compound	symmetry	case	observed	functional	remark	result
Hf₂S₄Te₂Zr	No. 164	point defect Te_{S} (q = 0) (next to 3 Hf), periodic cell with 36 atoms	-	rVV10	-	DOS within ~0.4 eV of EF 0.269 states/eV per atom
Ti6VRh5	Cmmm	(010) surface, 19.3 Å film	-	HSE06	-	electron work function 4.45 eV
CeMg	No. 221	-	-	LDA	-	DOS within ~0.2 eV of EF 5.479 states/eV per atom; average electron speed at the Fermi level 0.631 10⁵ m/s
Ta₈Ti	No. 139	(100) surface plane, film thickness 19.6 Å	-	r2SCAN	-	DOS within ~0.2 eV of EF 1.220 states/eV per atom
NiRhTaZn	No. 119	-	-	HSE06	doubtful: the average over energy may be far from the value at the Fermi level itself, and can even change the other way	DOS within ~0.4 eV of EF 0.285 states/eV per atom
B₂CaPt₆	No. 162	point defect Cᵢ (q = 0), periodic cell with 27 atoms	-	rMS-RPBEl	-	DOS within ~0.4 eV of EF 0.263 states/eV per atom
TaIr8Al27	C2/m	middle pair	-	HSEsol	doubtful: it includes the strain energy of another functional's geometry	E_int of the pair (< 0 for attraction) 0.702 eV
Ge₂NY₄	No. 139	point defect Sn_{Ge}, 1 out of 10	-	PBEsol	-	DOS within ~0.4 eV of EF 0.607 states/eV per atom
ordered LaIn₀.₅Ga₀.₅	No. 225	(110) surface plane, film thickness 16.2 Å	-	HSE06	-	DOS within ~0.2 eV of EF 0.443 states/eV per atom
AuCMn₂	No. 194	point defect V_{C} (q = 0), 32-atom cell, μi = μi(pure element)	-	PET-OMat-S (machine-learned potential)	-	defect formation energy 1.37 eV
Ag5CuSn2	Fmm2	neutral Ag vacancy (site 2 of 5), 32-atom cell	-	r2SCAN	-	average outward displacement of the defect's nearest neighbors -0.032 Å; maximum host-atom displacement Δr_max 0.100 Å
AsBe₂₆Te₂₇	No. 216	-	-	r2SCAN	-	lattice constant a 17.08 Å
AlPS₃Se	No. 1	-	-	r2SCAN	-	lattice constant a 5.641 Å; lattice parameter b 5.745 Å; cell parameter along the c axis 5.914 Å
AgCu₂Sc₄Zn	No. 166	-	-	r2SCAN+SOC	-	DOS within ~0.4 eV of EF 0.751 states/eV per atom
WCoNi2	I-4m2	neutral Ni-on-W antisite, 32-atom cell, from the pure elements	-	r2SCAN-L	doubtful: it includes the strain energy of another functional's geometry	defect formation energy 0.69 eV
CuSnBi	F-43m	In substituting for Sn, 1 in 8	-	r2SCAN	doubtful	substitutional energy -0.46 eV
AgBa₂CuF₂Te₂	No. 115	point defect V_{F} (q = 0) (site 2 of 2), 32-atom cell, μi = μi(pure element)	-	r2SCAN+rVV10	doubtful: it includes the strain energy of another functional's geometry	defect formation energy 6.56 eV
YScPd	Pnma	-	-	PBEsol	-	volume 22.1 Å3/atom
IrRh3	I4/mmm	-	-	PBEsol	-	DOS within ~0.4 eV of EF 1.193 states/eV per atom
CdGeRb₂	No. 63	point defect Sb_{Ge}, 1 out of 8	-	r2SCAN	doubtful	substitutional energy -0.92 eV
Al₃Hf₂Ni	No. 166	point defect V_{Hf} (q = 0), periodic cell with 24 atoms	-	PBEsol	-	DOS within ~0.4 eV of EF 0.715 states/eV per atom
CoMo₃Ta₆W₂	No. 71	-	-	EAM (force field)	-	polycrystalline transverse sound velocity 2.304 km/s; Debye temperature from elastic wave velocities 301.9 K
ordered CdSe₀.₅Te₀.₅	No. 129	(100) surface plane, film thickness 4.2 Å	-	r2SCAN	-	average nearest-neighbour interatomic distance 2.687 Å; film thickness (nucleus to nucleus) 2.813 Å; minimum interatomic distance 2.603 Å
Hf₅Te₈	No. 12	point defect I_{Te} (site 1 of 3), 1 out of 16	-	r2SCAN+rVV10	-	DOS within ~0.4 eV of EF 0.472 states/eV per atom
Sr2Fe2OSe2F2	I4/mmm	-	-	PBEsol	-	DOS within ~0.2 eV of EF 0.490 states/eV per atom; spin polarisation near the Fermi level -30.63 %; maximum spin magnetic moment on a single atom 3.197 μB
Br₆Fr₂Nb	No. 225	(110) surface plane, film thickness 15.2 Å	-	r2SCAN	-	average nearest-neighbour interatomic distance 2.857 Å; film thickness (nucleus to nucleus) 15.22 Å; minimum interatomic distance 2.548 Å
BaMgGe	P213	(110) surface, 15.3 Å film	-	HSE06	-	calculated energy band gap 0.50 eV
Cl₂PtTe	No. 2	-	-	r2SCAN+rVV10	-	B0 29 GPa
O3-sodium titanium disulfide	-	-	a = 3.469, c = 20.58 Å (diffraction)	r2SCAN	-	lattice constant a 3.533 Å; cell parameter along the c axis 19.96 Å
ScCrO4	I41/amd	Mn substituting for Cr, 1 in 6	-	PBEsol	-	DOS within ~0.4 eV of EF 0.390 states/eV per atom; spin polarisation near the Fermi level 85.23 %; net μ_spin per cell 6.886 μB; maximum spin magnetic moment on a single atom 1.605 μB
rock-salt CdS	Fm-3m	Ru substituting for Cd, 1 in 27	-	optB88-vdW	doubtful: the moment doesn't fit the electron count, so bands are partly filled on this k-mesh	net μ_spin per cell 0.747 μB; maximum spin magnetic moment on a single atom 0.503 μB
ordered Rb₀.₈K₀.₂I	No. 71	point defect Hᵢ (q = 0), periodic cell with 30 atoms	-	WC	-	net μ_spin per cell 1 μB; maximum spin magnetic moment on a single atom 0.661 μB